DFT results

rock salt aluminium nitride, uniaxial ε_[111] = +2%, ε_⊥ = 0 by GGA-PBEsol → computed smallest direct gap 5.145 eV; vs measured: AlN (F-43m): smallest direct gap 5.93 eV (film, spectroscopic ellipsometry)
MoSSe, atomically thin sheet by HSE → computed smallest direct gap 2.078 eV
tetragonal Na2K2OI2 [No. 139], +3.6% biaxial strain parallel to (001) by vdW-DF-C09 → computed smallest direct gap 1.464 eV
MgZnO2 [Cm] by HSE06+D3(BJ)-ATM → computed smallest direct gap 3.789 eV; vs measured: MgZnO2 (alloy, P63mc): band gap 4.5 eV (film)
cubic ScTlRb2Cl6 [No. 225] by HSE → computed smallest direct gap 4.404 eV
trigonal AlGaInP3 [No. 156] by HSE → computed smallest direct gap 1.912 eV
GeSi7 [Cmm2], at 4.5 GPa by HSE → computed smallest direct gap 0.852 eV
trigonal ScGe2SbTe5 [No. 156], uniaxial strain ε = +1.6% along [1-100] by DFT-LDA → computed smallest direct gap 0.405 eV
ScBCO, sheet by HSE → computed smallest direct gap 1.208 eV
trigonal Ga4Se3S [No. 156], -2% biaxial strain parallel to (0001) by DFT-LDA → computed smallest direct gap 1.155 eV
trigonal AlGaN2 [No. 156], uniaxial strain ε = +1% along [11-20] by GW (G0W0@PBEsol) → computed smallest direct gap 4.246 eV
orthorhombic silicon(IV) oxide [No. 20] by HSE06@PBE → computed smallest direct gap 7.516 eV; vs measured: SiO2 (P42/mnm): optical gap 8.75 eV (single crystal, 290 K, optical absorption threshold)
rhombohedral Cd2GeSiO6 [No. 146], uniaxial strain ε = +2.4% along [0001] by GGA-PBEsol → computed smallest direct gap 2.008 eV
trigonal Ge2SbScS5 [No. 156] by HSE → computed smallest direct gap 1.089 eV
MgZn2S3 [P3m1] by GW (G0W0@PBE) → computed smallest direct gap 3.584 eV
trigonal GeSi2 [No. 156] by HSE06@PBE → computed smallest direct gap 1.901 eV